Calculated properties

PBE0@PBE run on tetragonal Pb3S2Se(110) slab (#139), d_slab = 9.0 Å finished: ionization energy = 5.02 eV
PET-OMAD-S (machine-learned potential) run on CuPt-ordered Ga2PAs (R3m), (11-20) surface, 3.9 Å film finished: surface energy = 0.63 J/m2
HSE06+D4 run on 15R-ZnS(11-20) slab (#160), d_slab = 5.7 Å finished: calculated smallest direct gap = 3.851 eV; vs experimental value: bulk ZnS (sphalerite, F-43m): band gap 3.6 eV (at Γ)
DFT-r2SCAN run on trigonal Al3Ga3N5P (#156), Mg-on-Al substitution (site 2 of 3), on 1 of 9 sublattice sites finished: lattice constant a = 3.244 Å, lattice constant c = 16.22 Å, mean distance from the doped site to its 4 nearest neighbours = 2.096 Å, change in volume per atom = 0.706 %
DFT (LDA) run on monoclinic SnZrSe4 (#10) finished: formation energy = -0.79 eV/atom
rVV10 run on orthorhombic MoWO6 (#26), free-standing 2D crystal, number of layers: 1 (remark: doubtful) finished: electron affinity = 7.01 eV
DFT (LDA) run on hexagonal SnSSe (#186), free-standing 2D crystal, 2 monolayers (remark: doubtful) finished: electron affinity = 5.71 eV
MACE-MPA-0 (machine-learned potential) run on AlMoB MAB phase (#63) finished: formation energy = -0.47 eV/atom; vs experimental value: formation enthalpy -132 kJ/mol (layered orthorhombic AlMoB, ceramic, 298 K, thermal analysis and calorimetry with literature data for MoB and Al)
DFT-PBE run on hexagonal NbCo3Li2O8 (#186), neutral vacancy on the Li sublattice (site 1 of 2), 28-atom simulation cell finished: calculated widest gap near the Fermi level = 0.789 eV, calculated gap between filled and empty levels = 0.000 eV
vdW-DF2 run on In4AlSb5 (R3m), (11-20) surface, 9.1 Å film finished: electron affinity = 3.87 eV
DFT-PBEsol run on orthorhombic Al3Ga2 (#71) finished: lattice constant a = 2.894 Å, lattice constant b = 4.127 Å, lattice constant c = 14.05 Å
PET-MAD-S 1.6+D3(BJ) (machine-learned potential) run on SbAsS3 (Pmn21) finished: formation energy = -0.28 eV/atom
PBE+D3(BJ) run on monoclinic PtHfSe2Te2 (#6), free-standing 2D crystal, number of layers: 1 finished: mean distance to the nearest neighbour = 2.608 Å, height between the outermost atoms = 3.618 Å, lattice constant a = 3.817 Å, lattice constant b = 6.245 Å
DFT-PBEsol run on trigonal CSi3 (#156), neutral vacancy on the Si sublattice (next to 3 C), supercell size: 36 atoms, chemical potential limit: C-rich finished: formation energy = -0.72 eV
r2SCAN+rVV10 run on rhombohedral SnPbSSe(11-20) slab (#160), d_slab = 4.3 Å finished: calculated smallest direct gap = 1.735 eV
DFT-PBEsol run on CoIr, (001)-oriented slab, t_film ≈ 9 Å, surface ∥ parent {311}_cubic, outermost Ir → Al (remark: doubtful) finished: density of states within about 0.2 eV of the Fermi level = 1.123 states/eV per atom
r2SCAN+SOC run on CuAl2-type RhZr2 finished: density of states within about 0.2 eV of the Fermi level = 1.285 states/eV per atom
DFT-PBEsol run on rhombohedral Al2PAs(11-20) slab (#160), d_slab = 7.9 Å finished: ionization energy = 5.57 eV
PBEsol+D3(BJ) run on InSb, (110)-oriented slab, with a thickness of about 9 Å finished: electron affinity = 3.69 eV
GLLB-SC run on monoclinic Zn3Mg5Cd2Te10 (#6) finished: hole mass (harmonic mean over directions) = 0.404 m_e
DFT-r2SCAN run on tetragonal Ni2Pd (#139), Zn-on-Ni substitution, on 1 of 18 sublattice sites finished: density of states within about 0.4 eV of the Fermi level = 1.042 states/eV per atom, spin polarisation near the Fermi level = -66.88 %, net spin moment of the cell = 14.85 μB, largest spin moment on one atom = 0.838 μB
vdW-DF-C09 run on trigonal MoSi3C4(11-20) slab (#156), d_slab = 4.7 Å finished: density of states within about 0.2 eV of the Fermi level = 0.303 states/eV per atom
MEAM (force field) run on monoclinic NiCo5 (#10) finished: volume = 11.0 Å³/atom
DFT-PBEsol run on trigonal WTaC(11-20) slab (#156), d_slab = 6.1 Å finished: work function = 4.07 eV
DFT-PBEsol run on orthorhombic GaScMgO4 (#74), neutral vacancy on the Mg sublattice, 28-atom simulation cell finished: calculated widest gap near the Fermi level = 2.802 eV, calculated gap between filled and empty levels = 0.000 eV
DFT-PBE run on Si4CGe3 (Pm), neutral Si vacancy (site 1 of 8), 32-atom cell finished: mean outward shift of the defect site's first shell of neighbours = -0.195 Å, largest shift of a host atom = 0.556 Å
DFT-r2SCAN run on baddeleyite-type TiO2 (P21/c), (001) surface, 10.0 Å film finished: mean distance to the nearest neighbour = 1.842 Å, distance between the film's outermost nuclei = 9.424 Å, shortest distance between two atoms = 1.787 Å
DFT-PBE run on trigonal Ga4AsSb3 (#156), neutral As-on-Sb antisite (site 1 of 3), 32-atom simulation cell finished: density of states within about 0.4 eV of the Fermi level = 0.057 states/eV per atom
DFT (LDA) run on CuAl2S4 (R3m), sheet, 1 layer finished: density of states within about 0.2 eV of the Fermi level = 0.359 states/eV per atom
non-SCC DFTB+LJ (tight binding) run on rhombohedral MoS2, free-standing 2D crystal, 3 monolayers finished: hole mass (harmonic mean over directions) = 0.610 m_e
PBE+D3(BJ) run on monoclinic BiLiBr4 (#12), free-standing 2D crystal, number of layers: 1 finished: cleavage energy = 0.20 J/m2
DFT-PBEsol run on orthorhombic La2OS2 (#62) finished: volume = 22.3 Å³/atom